According to GGA-PBEsol, Zn_Ga (site 1 of 4) in Ga5In3P8 (Fmm2) (substitution level 1/10) has a theoretical widest gap near the Fermi level of 1.070 eV and a theoretical gap between filled and empty levels of 0.000 eV.
Measurements on GaTe0.5Se0.5 (alloy, monoclinic, C2/m) find a band gap of 1.8 eV (nanostructure, photoluminescence). According to HSE06+D3(BJ), V_Se^× in Ga2TeSe (P-6m2) (cell size N_atoms = 32) (remark: doubtful: the cell, or its vacuum, may be too small for this result) has a theoretical widest gap near the Fermi level of 0.558 eV and a theoretical gap between filled and empty levels of 0.558 eV.
According to HSE, V_Ga^× (site 1 of 4) in Ga4In3Sb7 (P1) (cell size N_atoms = 28) has a theoretical widest gap near the Fermi level of 0.261 eV and a theoretical gap between filled and empty levels of 0.000 eV.
According to CAM-B3LYP, V_Cl^× in MnCl2Br2 (P-1) (cell size N_atoms = 30) (remark: doubtful) has a theoretical widest gap near the Fermi level of 3.250 eV and a theoretical gap between filled and empty levels of 3.250 eV.
According to HSE, Ge_Tl^× in Cu2Tl2GeTe4 (Fmm2) (cell size N_atoms = 36) (remark: doubtful) has a theoretical widest gap near the Fermi level of 0.573 eV and a theoretical gap between filled and empty levels of 0.000 eV.
According to HSE, H_i^× in Na2CsP (Pmmn) (cell size N_atoms = 32) has a theoretical widest gap near the Fermi level of 0.841 eV and a theoretical gap between filled and empty levels of 0.000 eV.
At the HSE06@PBE level, rock salt potassium hydride shows a theoretical widest gap near the Fermi level of 4.490 eV and a theoretical gap between filled and empty levels of 4.490 eV.
At the r2SCAN0+SOC level, In17LuAs18 (R3m) shows a theoretical widest gap near the Fermi level of 1.314 eV and a theoretical gap between filled and empty levels of 1.314 eV.
Measurements on Cu2HgSnS4 (I-42m) find a band gap of 0.83 eV (powder, UV/Vis/NIR diffuse reflectance). At the vdW-DF level, Cu2HgSnS4 (Pmn21) shows a theoretical widest gap near the Fermi level of 0.551 eV and a theoretical gap between filled and empty levels of 0.000 eV.
According to r2SCAN+D3(BJ), V_Te^× (site 1 of 12) in InBiSb6Te12 (P1) (cell size N_atoms = 40) has a theoretical widest gap near the Fermi level of 0.231 eV and a theoretical gap between filled and empty levels of 0.231 eV.
At the DD-r2SCANH level, a neutral B vacancy (site 2 of 2) in Al2BP3 (Cm) (72-atom cell) shows a theoretical widest gap near the Fermi level of 0.645 eV and a largest spin moment on one atom of 0.275 μB.
Experimentally, SnHgCu2Se4 (I-42m) has a band gap of 0.17 eV (tetragonal). At the r2SCAN50 level, stannite-type SnHgCu2Se4 shows a theoretical widest gap near the Fermi level of 2.951 eV and a theoretical gap between filled and empty levels of 2.951 eV.